Simulation summary

| formula | space group | system | functional | remark | result | experiment |
|---|---|---|---|---|---|---|
| Cr₂Hf₂C₃ | R3m, #160 | Sc substitutional on Hf (3-fold site), 12.5% Sc substitution | DFT (PBEsol) | doubtful | electronic density of states near the Fermi level (within about 0.4 eV) 0.508 states/eV per atom; highest spin moment of any atom 0.620 μB | - |
| In₃AlP₂SbAs | Cm, #8 | - | DFT-LDA | - | modulus of rigidity (Hill average) 31.21 GPa; Young's modulus (Voigt–Reuss–Hill average) 80.52 GPa; largest normal-mode wavenumber at the simulation cell's Brillouin-zone center 378.9 1/cm; Poisson's ratio (Voigt–Reuss–Hill average) 0.290; Vickers hardness H_V from an empirical formula 4.712 GPa; longitudinal acoustic velocity (polycrystalline average) 4.599 km s⁻¹ | - |
| CsVSe2 | C2/c | (100) surface, 10.5 Å film | r2SCAN meta-GGA | - | surface energy per unit area 0.2 J m-2 | - |
| Mg₄GaPb | P4/mmm, #123 | - | r2SCAN+D3(BJ) | - | average volume per atom 24 Å3/atom | - |
| Au₃Ag₅ | I4̄m2, #119 | - | r2SCAN meta-GGA | - | electronic density of states near the Fermi level (within about 0.2 eV) 0.229 states/eV per atom | - |
| Sr₂CeIrO₆ | P2₁/c, #14 | neutral Ce-site vacancy, 40-atom host supercell, chemical potentials taken from the elemental phases | HSE06 hybrid DFT | doubtful: it includes the strain energy of another functional's geometry | ΔE_f 9.0 eV | - |
| CaTaGe | P4/nmm, #129 | (101) surface, 14.3 Å thick | r2SCAN meta-GGA | - | surface energy per unit area 1.7 J m-2 | - |
| V2NbTa2C5 | R-3m | Ge substituting for C (next to 3 Nb and 3 V), 1 in 20 | PBEsol+DMFT | - | maximum long-time d-shell magnetic moment in the paramagnetic phase 0.215 μB; max. instantaneous d moment 1.787 μB | - |
| V₂CuAl | P4/mmm, #123 | Ni substitutional on Cu, substitution level 1/8 | r2SCAN meta-GGA | - | electronic density of states near the Fermi level (within about 0.4 eV) 0.828 states/eV per atom | - |
| fcc gold | - | - | DFT (PBEsol) | - | average volume per atom 17 Å3/atom | volume 16.88 Å³/atom (293 K, diffraction) |
| Ti₂Ag | I4/mmm, #139 | (101) surface, 14.1 Å thick | SG4 | - | electronic density of states near the Fermi level (within about 0.2 eV) 0.995 states/eV per atom | - |
| MgRuO₄ | P2₁/c, #14 | (001) surface, 7.5 Å thick | r2SCAN meta-GGA | - | average nearest-neighbor distance 1.854 Å; vertical distance between the film's topmost and bottommost nuclei 6.755 Å; smallest interatomic separation 1.749 Å | - |